First-principles data

DFT (LDA) predicts that Hf3ZrO8 (C2/m) (-3% biaxial strain in the (001) plane) (remark: doubtful) has an electron band mass of 0.69 m_0.
DFT-PBE gives SnSi5C6 (P3m1) (+1.5% [11-20] uniaxial strain) an electron band mass of 0.39 m_0.
Stillinger-Weber (force field) predicts that Cd2SSe (P6_3mc) (remark: without LO-TO splitting) has an ω_max(Γ) of 363 1/cm.
DFT-PBEsol gives SiGe (P3m1) (uniaxial strain ∥ [0001]: +2%, transverse dimensions constant) a wavenumber of the lowest-lying optical phonon at the Brillouin zone centre (negative if imaginary) of 64.56 1/cm.
CHGNet 0.3.0 (machine-learned potential) predicts that NiAs-type SnIr has a mean atomic volume of 20.0 Å^3/atom. Experimentally, it has a volume of 19.05 Å³/atom (diffraction).
r²SCAN+D3(BJ) predicts that LiOH (P4/nmm) (+2% biaxial strain in the (001) plane, other dimensions held) has an electron band mass of 0.67 m_0.
BLYP predicts that Cd2ZnTe3 (I-4m2) has a mean atomic volume of 36.5 Å^3/atom.
DFT-PBEsol predicts that Rb2O6BrCl (Cm) (keeping the Cs2O6BrCl lattice) has an average nearest-neighbour interatomic distance of 1.891 Å and a mean bond length between the Rb site and its 19 nearest neighbours of 3.552 Å.
DFT (r2SCAN) gives rock salt RbI a calculated E_g of 4.44 eV. Experimentally, it has a band gap of 6.2 eV (at an uncertain temperature).
optB86b-vdW gives RbCs (P4/mmm) a mean atomic volume of 93.8 Å^3/atom.
rSCAN predicts that cubic ReO3 (Pm-3m) has an electronic DOS in a window of about ±0.4 eV centered on the Fermi energy of 0.223 states/eV per atom.
PET-OMat-S (machine-learned potential) predicts that AlW2N3 (Immm) (under an applied pressure of 8 GPa) has a mean atomic volume of 9.4 Å^3/atom.
HSEsol gives Ti2WHfO8 (Cmmm) (-3% [100] uniaxial strain) a net magnetic moment μ of 0.17 μ_B/atom.
DFT-PBEsol gives NiCoHfSi2 (Cmme) an electronic DOS in a window of about ±0.2 eV centered on the Fermi energy of 0.572 states/eV per atom.
DFT (r2SCAN) predicts that Pb3Ge5 (Cm) has a Fermi-level density of states of 0.169 states/eV per atom.
DFT (LDA) gives GaAlIn2SSe3 (P3m1) (+0.8% [1-100] uniaxial strain) an electron band mass of 0.11 m_0.
DFT-PBEsol gives SiGe7 (P-43m) (+1.6% biaxial strain parallel to (111), zero out-of-plane strain) an average nearest-neighbour interatomic distance of 2.454 Å, a shortest bond length from Ge to its first coordination sphere of 2.434 Å and a maximum distance from Ge to its first-shell neighbors of 2.487 Å.
optB88-vdW predicts that δ-TaN (Fm-3m) has a mean atomic volume of 10.7 Å^3/atom. In the lab, TaN (P6/mmm) shows a volume of 11.31 Å³/atom (diffraction).
DFT-PBEsol gives NdOBr (Cmme) a maximum distance from O to its first-shell neighbors of 2.311 Å.
DFT-PBE gives YbMn2Sb2 (P-3m1) (-3% biaxial strain in the (0001) plane, other dimensions held) a net magnetic moment μ of 0.00 μ_B/atom.
DFT-PBE predicts that MgCo2O4 (Pmmn) (-2.4% biaxial strain in the (100) plane) has an electron band mass of 1.10 m_0.
DFT (r2SCAN) gives Sn2HgPb2Te5 (P4mm) (under an applied pressure of 2 GPa) a relative change in volume ΔV/V_0 of -4.092 %.
DFT (r2SCAN) gives Ge2SiN4 (I-42d) ((100)-plane biaxial strain: -2.25%) a length of lattice vector c of 6.466 Å, a ρ_calc of 5.197 g/cc, an average nearest-neighbour interatomic distance of 1.759 Å, a shortest bond length from Si to its first coordination sphere of 1.725 Å, a maximum distance from Si to its first-shell neighbors of 1.732 Å and a perpendicular strain ε_⊥ along the (100) normal of 2.482 %.
DFT-PBEsol gives Ga2Al2SiO8 (C2/m) a direction-averaged hole mass m_h (harmonic mean) of 3.304 m_0.